DFT results

rVV10 predicts that TiSeHI (#160) (remark: without LO-TO splitting) has an ω_max(Γ) of 853 cm^-1.
PET-OMat-S (machine-learned potential) predicts that Co₂PtPdSi₂ (#99) (remark: without LO-TO splitting) has an ω_max(Γ) of 416 cm^-1.
N12-SX predicts that CaAg₂In (#225) has a calculated E_g of 0.00 eV.
rVV10+SOC gives Heusler MnPd₂In (at 2.5 GPa) a calculated E_g of 0.00 eV.
r2SCAN predicts that LaLuSbTe (#160) has a ΔH_f of -1.51 eV/atom.
LDA predicts that Sn₃Pb₂S₂Se₃ (#44) (remark: doubtful: it includes the strain energy of another functional's geometry) has a ΔH_mix relative to Pb₅S₂Se₃ (Immm) and Sn₅S₂Se₃ (Immm) of 11.25 meV atom⁻¹.
r2SCAN predicts that Cs₃Rb₃H₃BrCl₂ (#8) has a density of 3.131 g/cm³, a mean nearest-neighbor separation of 3.157 Å, a lattice parameter a of 8.033 Å, a length of lattice vector b of 13.90 Å, a unit-cell edge length c of 8.135 Å and a β (conventional cell) of 109.2 °.
optB86b-vdW gives Cd₂Zn (#12) an electronic density of states near the Fermi level (within about 0.2 eV) of 0.304 states/eV per atom.
PBEsol predicts that Pb2SnSe3 (P-3m1) has a ΔH_f of -0.51 eV/atom.
EV93 predicts that CsAgHfF₆ (#149) has an average ε_∞ of 2.029, an isotropically averaged refractive index n(λ → ∞) of 1.425 and a birefringence Δn (n_e − n_o) of -0.045.
HSE06 predicts that Ta₂WReP₄ (#187) has a calculated E_g of 0.00 eV.
r2SCAN predicts that Na₂CdSnSeS₃ (#1) has an average nearest-neighbor distance around Se (CN = 4) of 2.744 Å.
When CdS (F-43m) is measured, the highest zone-centre phonon is 246 cm⁻¹ (film, 4.1 nm, 100 K, in situ resonant Raman). r2SCAN gives wurtzite CdS (#186) (uniaxial strain ∥ [0001]: +2%) (remark: without LO-TO splitting) an ω_max(Γ) of 292 cm^-1.
HSE06 gives GeSi5C5Sn (P3m1) (at 20 GPa) a calculated E_g of 0.00 eV.
HSE06 gives BaPdSbO6 (P312) a ΔH_f of -1.23 eV/atom.
HSE06+D3(BJ) predicts that GaSe (#12) has a maximum phonon frequency at Γ (simulation cell) of 319.3 cm^-1.
PBEsol gives KTlGe₂Br₆ (#146) (remark: without LO-TO splitting) an ω_max(Γ) of 182 cm^-1.
r2SCAN gives MoAu₃ (#166) (remark: without LO-TO splitting) an ω_max(Γ) of 196 cm^-1.
MACE-MPA-0 (machine-learned potential) predicts that TaVGe (#139) has an average volume per atom of 15.3 Å3/atom.
r2SCAN predicts that post-perovskite MgGeO₃ (ε_biax = +1% in the (010) plane) has a longest center-to-vertex distance in the Ge coordination polyhedron of 1.915 Å and a lattice strain perpendicular to the (010) planes of -0.417 %.
PBEsol predicts that SrPbSn₂O₆ (#44) has an incompressibility of 153 GPa.
HSE06 predicts that In₃AlAs₃Bi (#160) has an electronic density of states near the Fermi level (within about 0.2 eV) of 0.035 states/eV per atom.
GFN1-xTB (tight binding) gives Sn₂PbSi₅ (#111) (uniaxial strain ∥ [001]: -1.5%) an average volume per atom of 26.6 Å3/atom.
PBEsol+SOC predicts that LaAlBr₆ (#225) has an effective mass of electrons of 0.46 m_0.
PET-OMat-S (machine-learned potential) gives BaAgGe (#129) a ΔH_f of -0.35 eV/atom.
HSE06 gives Ba₂CaSi₆ (#148) an electronic density of states near the Fermi level (within about 0.4 eV) of 0.150 states/eV per atom.
rSCAN gives HfCo₃B (#221) an average volume per atom of 11.2 Å3/atom.
r²SCAN+SOC gives FeNiSi2 (P4/mmm) an electronic density of states near the Fermi level (within about 0.2 eV) of 0.285 states/eV per atom, a largest single-site spin moment (m_max) of 1.362 μ_B and a maximum magnitude of the site-projected orbital moment of 0.012 μ_B.
r²SCAN+SOC gives BaLaZnIn₃ (#156) a ΔH_f of -0.59 eV/atom.
HSE06 gives Li5PS (P4/mmm) a calculated direct band gap of 2.888 eV.
HSE06 predicts that Ba₂HfZrP₄ (#10) has an electronic density of states near the Fermi level (within about 0.2 eV) of 0.078 states/eV per atom.
mTASK gives Ba₂AuAs (#160) (remark: doubtful) a harmonic average of the effective mass of holes over crystal directions of 3.611 m_0.